Simulation summary

ZnTe, (1 1 0) facet, 8.7 Å thick film / PBE0@PBE / calculated smallest direct gap 3.263 eV [experiment: bulk ZnTe (F-43m): band gap = 2.2 eV (approximate)]
orthorhombic SnNb$_2$S [Imm2], (0 1 0) facet, 3.5 Å thick film / PBEsol / average DOS within approximately ±0.2 eV of the Fermi level 0.961 states/eV per atom
Mo6PtAl [Pm-3], Ge substituting for Al, 1 in 4 / PBEsol / ΔE$_{sub}$ 0.05 eV
orthorhombic PbCa$_2$O$_4$ [Pbam], (0 1 0) facet, 4.9 Å thick film / r2SCAN / mean NN distance 2.181 Å / slab thickness between the outermost nuclei 3.652 Å / shortest interatomic distance d$_{min}$ 2.128 Å
trigonal K$_6$SO$_5$ [P31m] / LDA / CBM effective mass 0.68 m_e
Nb / r2SCAN / average DOS within approximately ±0.2 eV of the Fermi level 1.399 states/eV per atom / mean Fermi speed 6.060 10⁵ m/s
δ-WN [P-6m2], P substituting for N, 1 in 18 / r2SCAN (remark: doubtful: it includes the strain energy of another functional's geometry) / ΔE$_{sub}$ 1.00 eV
rhombohedral VGe$_2$As [R3m], sheet, 1L / rev-vdW-DF2 / average DOS within approximately ±0.2 eV of the Fermi level 0.411 states/eV per atom
hexagonal Rh$_3$Hf$_3$SiGe$_2$ [P$\bar{6}$] / MACE-MPA-0 (machine-learned potential) / arithmetic mean of the Voigt and Reuss shear moduli 77.61 GPa / polycrystalline Young's modulus (Hill) 203.7 GPa / frequency of the highest optical mode at Γ in the computed cell 337.0 cm^-1 / Hill-averaged Poisson ratio 0.312 / longitudinal wave velocity of the polycrystalline aggregate 4.994 km/s / speed of sound (shear waves, polycrystal) 2.608 km/s
orthorhombic Al$_7$Cu [Cmmm], (0 1 0) facet, 17.3 Å thick film / PBE (remark: doubtful: the k-mesh, or the interpolation on it, may be too coarse) / average DOS within approximately ±0.2 eV of the Fermi level 0.407 states/eV per atom
tetragonal ordered Zr$_{0.5}$Ti$_{0.5}$O$_2$ [I$\bar{4}$m2], (1 0 0) facet, 7.8 Å thick film / BLYP / VBM depth below vacuum 6.63 eV
tetragonal SnZrPb$_2$O$_6$ [P4mm] / r2SCAN (remark: doubtful: it includes the strain energy of another functional's geometry) / E$_f$ -2.22 eV per atom
zinc blende SnC, (1 1 0) facet, 5.3 Å layer with hydrogen surface passivation / PBE+D3(BJ) / VBM depth below vacuum 4.70 eV
tetragonal SiGe$_2$N$_4$ [I$\bar{4}$2d], neutral silicon vacancy (V$_\text{Si}$), relative to the pure elements, supercell of 28 atoms / r²SCAN+D3(BJ) (remark: doubtful: it includes the strain energy of another functional's geometry) / E$_f$ 10.63 eV
rhombohedral AlNi [R$\bar{3}$m], (11$\bar{2}$0) facet, 4.1 Å thick film / PBEsol / electron work function 4.41 eV [experiment: AlNi (CsCl structure (B2), Pm-3m): work function = 4.81 eV ((110) face, photoemission low-energy cutoff)]
hcp Cu, (10$\bar{1}$1) facet, 7.9 Å thick film / LDA (remark: doubtful: it includes the strain energy of another functional's geometry) / E$_{surf}$ 1.90 J/m² [experiment: Cu (Fm-3m): mean surface energy = 1.78 J/m²]
MgZnO2 [Pmn21], Li substituting for Zn, 1 in 8 / PBE / calculated max. energy gap near E$_F$ 2.175 eV / calculated E$_{gap}$ (HOMO-LUMO) 0.000 eV [experiment: Mg0.5Zn0.5O (alloy): band gap = 4.5 eV (film)]
zinc blende ZnS, substitutional chlorine on the sulfur site (Cl$_\text{S}$), 1 of 16 replaced / PBEsol / unit-cell edge length a 5.402 Å / mean dopant–neighbour distance over the 4 closest atoms 2.542 Å / ΔV$_{atom}$/V$_{atom}$ 2.454 %
rhombohedral Cu$_2$PBr [R3m], (11$\bar{2}$0) facet, 7.3 Å thick film / PBE (remark: doubtful: the cells may differ in a second way, such as a distortion that only some of them made, so their differences needn't come from the stated change) / electron work function 5.20 eV
Hg5SSe2Te2 [R3m], (11-20) surface, 4.4 Å film / PET-OMAD-S+D3(BJ) (machine-learned potential) / E$_{surf}$ 0.33 J/m²
B20 RuGe [P213] / TPSS (remark: doubtful: the gap is so narrow that the bands may be crossed or inverted) / calculated smallest direct gap 0.252 eV [experiment: band gap = 0.15 eV (B20 cubic, ceramic, electrical resistivity)]
monoclinic Hf$_3$SSe$_3$Te$_2$ [Cm] / LDA (remark: doubtful: it includes the strain energy of another functional's geometry) / E$_f$ -1.24 eV per atom
C14 YMg$_2$, neutral magnesium vacancy (V$_\text{Mg}$) (site 1 of 2), 36 atoms per supercell / r2SCAN / maximum host-atom displacement Δr$_{max}$ 0.060 Å
tetragonal Al$_3$CuRu [I4mm], substitutional tin on the aluminum site (Sn$_\text{Al}$) (next to 2 Al, 4 Cu and 4 Ru), 1 of 15 replaced / PET-OMat-S (machine-learned potential) / ΔE$_{sub}$ 1.53 eV
orthorhombic ordered W$_{0.5}$Mo$_{0.5}$Te$_2$ [Pmn2$_1$], sheet, 2 ML / LDA (remark: doubtful: the result may have an error that comes from the set-up or the analysis) / electron work function 4.68 eV
WCrSi4 [Cmmm] / LDA / lowest optical phonon frequency at Γ (imaginary shown as negative) 184.1 cm^-1
tetragonal TiZrNbHfO$_8$ [I$\bar{4}$] / PBE / total magnetic moment per atom 0.03 Bohr magnetons per atom
Sc3In2N5 [C2/m], C substituting for N (next to 4 In and 2 Sc), 1 in 15 / PBE / unit-cell edge length a 10.79 Å / b lattice parameter 3.248 Å / unit-cell parameter c 7.958 Å / mean dopant–neighbour distance over the 6 closest atoms 2.320 Å / ΔV$_{atom}$/V$_{atom}$ 0.835 %
orthorhombic GaZnMg$_{14}$ [Amm2] / r²SCAN+D4 / average DOS within approximately ±0.4 eV of the Fermi level 0.362 states/eV per atom
rutile GeO$_2$, (0 0 1) facet, 7.2 Å thick film / HSE06@PBE / calculated energy gap 2.30 eV [experiment: bulk GeO2 (rutile, P42/mnm): band gap = 4.68 eV (10 K, optical absorption)]
AuMn [Pm-3m], neutral Mn-on-Au antisite, 32-atom cell / PBEsol / average DOS within approximately ±0.4 eV of the Fermi level 0.669 states/eV per atom / spin polarization near the Fermi level -10.95 % / net spin magnetisation per cell 3.928 μ_B / largest local magnetic moment (spin contribution) 3.769 μ_B
B2NAs [P1] / rVV10 / average DOS within approximately ±0.4 eV of the Fermi level 0.166 states/eV per atom